{"compound": "InAlPSb", "space_group": "P4̄m2", "method": "WC", "polycrystalline shear modulus in the Voigt-Reuss-Hill approximation [GPa]": 29.33, "E_Hill [GPa]": 75.60, "elastic modulus C11 [GPa]": 106.6, "elastic modulus C12 [GPa]": 27.19, "elastic modulus C13 [GPa]": 45.96}
{"compound": "ordered Si₀.₅Sn₀.₅", "space_group": "P6₃mc", "method": "r²SCAN", "polycrystalline shear modulus in the Voigt-Reuss-Hill approximation [GPa]": 42.41, "E_Hill [GPa]": 104.1, "elastic modulus C11 [GPa]": 126.8, "elastic modulus C12 [GPa]": 37.86, "elastic modulus C13 [GPa]": 24.49}
{"compound": "PtCo₃SiGe₃", "space_group": "Pm", "method": "SevenNet-l3i5 (machine-learned potential)", "polycrystalline shear modulus in the Voigt-Reuss-Hill approximation [GPa]": 35.81, "E_Hill [GPa]": 99.82}
{"compound": "AuCd₃", "space_group": "Pm3̄m", "method": "PET-OMat-S (machine-learned potential)", "polycrystalline shear modulus in the Voigt-Reuss-Hill approximation [GPa]": 6.48, "E_Hill [GPa]": 18.77, "elastic modulus C11 [GPa]": 76.50, "elastic modulus C12 [GPa]": 52.50, "elastic modulus C44 [GPa]": 4.18}
{"compound": "ordered Sn₀.₈₇₅Ge₀.₁₂₅", "space_group": "Cm", "method": "MACE-MPA-0 (machine-learned potential)", "polycrystalline shear modulus in the Voigt-Reuss-Hill approximation [GPa]": 15.85, "E_Hill [GPa]": 41.97, "Hill-averaged Poisson ratio": 0.324, "Vickers hardness (empirical model) [GPa]": 2.394, "longitudinal wave velocity of the polycrystalline aggregate [km/s]": 3.317, "S-wave velocity of the polycrystalline material [km/s]": 1.694}
{"compound": "Cu₂GeO₂", "space_group": "C2/c", "method": "MACE-MPA-0 (machine-learned potential)", "polycrystalline shear modulus in the Voigt-Reuss-Hill approximation [GPa]": 23.03, "E_Hill [GPa]": 60.85, "Hill-averaged Poisson ratio": 0.321, "longitudinal wave velocity of the polycrystalline aggregate [km/s]": 3.891, "S-wave velocity of the polycrystalline material [km/s]": 1.998, "Debye temperature from elastic constants [K]": 280.9}
{"compound": "MgVCrO4", "space_group": "Imma", "method": "PET-OMat-S (machine-learned potential)", "polycrystalline shear modulus in the Voigt-Reuss-Hill approximation [GPa]": 63.13, "E_Hill [GPa]": 167.5}
{"compound": "α-quartz GeO₂", "space_group": "P3₂21", "experiment": "C11 64 GPa (single crystal, Brillouin scattering), C12 25.1 GPa (single crystal, Brillouin scattering), C13 32 GPa (single crystal, Brillouin scattering), C33 118.8 GPa (single crystal, Brillouin scattering); GeO2 (amorphous): Young's modulus 43.1 GPa; GeO2 (amorphous, vitreous): shear modulus 18.1 GPa (298 K)", "method": "rigid-ion Morse (force field)", "polycrystalline shear modulus in the Voigt-Reuss-Hill approximation [GPa]": 21.42, "E_Hill [GPa]": 37.31, "elastic modulus C11 [GPa]": 49.60, "elastic modulus C12 [GPa]": -11.03, "elastic modulus C13 [GPa]": -6.17, "elastic modulus C33 [GPa]": 36.95}
{"compound": "NaKTaNbO6", "space_group": "R3", "method": "LDA", "polycrystalline shear modulus in the Voigt-Reuss-Hill approximation [GPa]": 71.99, "E_Hill [GPa]": 184.2, "elastic modulus C11 [GPa]": 246.5, "elastic modulus C12 [GPa]": 80.75, "elastic modulus C13 [GPa]": 85.49}
{"compound": "W₂Ta₂Ge₃Si₅", "space_group": "Pm", "method": "SevenNet-0 (machine-learned potential)", "polycrystalline shear modulus in the Voigt-Reuss-Hill approximation [GPa]": 53.32, "E_Hill [GPa]": 144.7}
{"compound": "ReMoO₆", "space_group": "P6/mmm", "method": "PET-OMAD-S (machine-learned potential)", "polycrystalline shear modulus in the Voigt-Reuss-Hill approximation [GPa]": 108.8, "E_Hill [GPa]": 270.9, "elastic modulus C11 [GPa]": 371.5, "elastic modulus C12 [GPa]": 89.10, "elastic modulus C13 [GPa]": 35.22, "elastic modulus C33 [GPa]": 543.4}
{"compound": "Mg2Hg3SeTe4", "space_group": "Imm2", "method": "PET-MAD-S 1.6 (machine-learned potential)", "polycrystalline shear modulus in the Voigt-Reuss-Hill approximation [GPa]": 12.42, "E_Hill [GPa]": 33.67, "Hill-averaged Poisson ratio": 0.355, "longitudinal wave velocity of the polycrystalline aggregate [km/s]": 3.006, "S-wave velocity of the polycrystalline material [km/s]": 1.424, "Debye temperature from elastic constants [K]": 147.8}
{"compound": "SiC", "space_group": "P3m1", "experiment": "SiC (hexagonal (α), P63mc): shear modulus 168.3 GPa (293 K); SiC (phase not stated): Young's modulus 470 GPa (platelets)", "method": "non-SCC DFTB (tight binding)", "polycrystalline shear modulus in the Voigt-Reuss-Hill approximation [GPa]": 186.4, "E_Hill [GPa]": 425.3, "E − E(P63mc) [meV per atom]": 1.12}
{"compound": "TeMoO₆", "space_group": "P4/mmm", "method": "MACE-MPA-0 (machine-learned potential)", "polycrystalline shear modulus in the Voigt-Reuss-Hill approximation [GPa]": 106.8, "E_Hill [GPa]": 263.6, "elastic modulus C11 [GPa]": 445.2, "elastic modulus C12 [GPa]": 7.66, "elastic modulus C13 [GPa]": 28.45, "elastic modulus C33 [GPa]": 471.1}
{"compound": "HfV₃Si₄", "space_group": "Pm", "method": "PET-OMat-S (machine-learned potential)", "polycrystalline shear modulus in the Voigt-Reuss-Hill approximation [GPa]": 89.51, "E_Hill [GPa]": 227.5}
{"compound": "NaLaPI", "space_group": "P4/mmm", "method": "PET-OMat-S (machine-learned potential)", "polycrystalline shear modulus in the Voigt-Reuss-Hill approximation [GPa]": 23.47, "E_Hill [GPa]": 58.73, "elastic modulus C11 [GPa]": 93.82, "elastic modulus C12 [GPa]": 41.93, "elastic modulus C13 [GPa]": 9.39, "elastic modulus C33 [GPa]": 62.90}
{"compound": "ZrNbGeSi", "space_group": "R3m", "method": "PET-OMat-S (machine-learned potential)", "polycrystalline shear modulus in the Voigt-Reuss-Hill approximation [GPa]": 46.02, "E_Hill [GPa]": 123.1, "elastic modulus C11 [GPa]": 185.6, "elastic modulus C12 [GPa]": 78.24, "elastic modulus C13 [GPa]": 112.5, "elastic modulus C33 [GPa]": 161.6}
{"compound": "Zn4S2SeTe", "space_group": "P3m1", "method": "MACE-MPA-0 (machine-learned potential)", "polycrystalline shear modulus in the Voigt-Reuss-Hill approximation [GPa]": 22.94, "E_Hill [GPa]": 60.32, "elastic modulus C11 [GPa]": 85.13, "elastic modulus C12 [GPa]": 42.63, "elastic modulus C13 [GPa]": 31.01, "elastic modulus C33 [GPa]": 110.7}
{"compound": "LaSb₂As₃", "space_group": "P6̄m2", "method": "PBE", "polycrystalline shear modulus in the Voigt-Reuss-Hill approximation [GPa]": 29.65, "E_Hill [GPa]": 76.29, "elastic modulus C11 [GPa]": 84.94, "elastic modulus C12 [GPa]": 41.04, "elastic modulus C13 [GPa]": 45.17, "elastic modulus C33 [GPa]": 108.1}
{"compound": "FeNi₇", "space_group": "C2/m", "method": "PET-OMat-S (machine-learned potential)", "polycrystalline shear modulus in the Voigt-Reuss-Hill approximation [GPa]": 96.75, "E_Hill [GPa]": 246.8}
{"compound": "ThOs₂", "space_group": "Fd3̄m", "method": "PET-OMat-S (machine-learned potential)", "polycrystalline shear modulus in the Voigt-Reuss-Hill approximation [GPa]": 18.96, "E_Hill [GPa]": 55.17, "elastic modulus C11 [GPa]": 216.9, "elastic modulus C12 [GPa]": 197.8, "elastic modulus C44 [GPa]": 29.91, "Hill-averaged Poisson ratio": 0.455}
{"compound": "B2 IrAl", "space_group": "Pm-3m", "method": "r²SCAN", "polycrystalline shear modulus in the Voigt-Reuss-Hill approximation [GPa]": 110.7, "E_Hill [GPa]": 290.0, "elastic modulus C11 [GPa]": 354.6, "elastic modulus C12 [GPa]": 203.9, "elastic modulus C44 [GPa]": 143.2, "Hill-averaged Poisson ratio": 0.310}
{"compound": "Ga2SeS", "space_group": "P-6m2", "method": "PBE+D3(BJ)", "polycrystalline shear modulus in the Voigt-Reuss-Hill approximation [GPa]": 20.63, "E_Hill [GPa]": 51.38, "elastic modulus C11 [GPa]": 101.2, "elastic modulus C12 [GPa]": 25.86, "elastic modulus C13 [GPa]": 10.22}
{"compound": "MgSiN2", "space_group": "P3m1", "experiment": "MgSiN2 (Pna21): shear modulus 113 GPa (powder), Young's modulus 281 GPa (ceramic)", "method": "LDA", "polycrystalline shear modulus in the Voigt-Reuss-Hill approximation [GPa]": 88.86, "E_Hill [GPa]": 225.4, "elastic modulus C11 [GPa]": 310.0, "elastic modulus C12 [GPa]": 111.3, "elastic modulus C13 [GPa]": 69.23}